Calculations on Zr2InC MAX phase with revPBE+D3 yield a formation energy per atom of -0.77 eV atom⁻¹.
Calculations on LiCa3OsO6 [#167] with PBE+D3 yield a m_spin(Os) of 1.21 Bohr magnetons. In experiments on it, the ordered moment is 2.2 μB (for Os, neutron powder diffraction).
Calculations on Nd3Ni13B2 [#191] with PBEsol yield a cell volume per atom of 12.8 Å³/atom. When Nd3Ni13B2 (P6/mmm) is measured, the volume is 13.14 Å³/atom (diffraction).
With vdW-DF3-opt2, we obtain for InTe [#225] (remark: the same as without the splitting, since it is a metal in vdW-DF3-opt2) an ω_max(Γ) with LO-TO splitting of 86.3 cm⁻¹.
With BEEF-vdW, we obtain for rocksalt VN a m_spin(V) of 0.57 Bohr magnetons.
With r2SCANh, we obtain for NaI [Fm-3m] a formation energy per atom of -1.51 eV atom⁻¹. Measurements on it find a formation enthalpy of -287.8 kJ/mol (298 K).
Calculations on Sr3Ga3TaSi2O14 [#150] with r2SCAN0 (remark: of the electrons alone, at long wavelengths) yield an index of refraction of 1.73 and a birefringence Δn of 0.0458.
Calculations on clausthalite (PbSe) with r2SCAN+D3 yield a static dielectric constant ε0 of 219.0. In experiments on PbSe (Fm-3m), the static permittivity is 280 (approximate).
Calculations on Bi4GeTe7 [#164] with r2SCANh yield a computed VBM–CBM gap of 1.37 eV. When it is measured, the band gap is 0.22 eV (0 K, intrinsic conductivity against temperature).
With BEEF-vdW, we obtain for MnP-type IrSi [Pnma] a cell volume per atom of 14.4 Å³/atom. In experiments on it, the volume is 13.99 Å³/atom (diffraction).
With revPBE, we obtain for LaNiC2 [#38] an a-axis length of 4.023 angstrom, a lattice constant b of 4.590 angstrom and a c-axis length of 6.174 angstrom. In experiments on it, a = 3.956, b = 4.563, c = 6.204 Å (on the paper's own axes).
With RPBE, we obtain for Ba2ZnV2O8 [P21/c] a formation energy per atom of -2.49 eV atom⁻¹.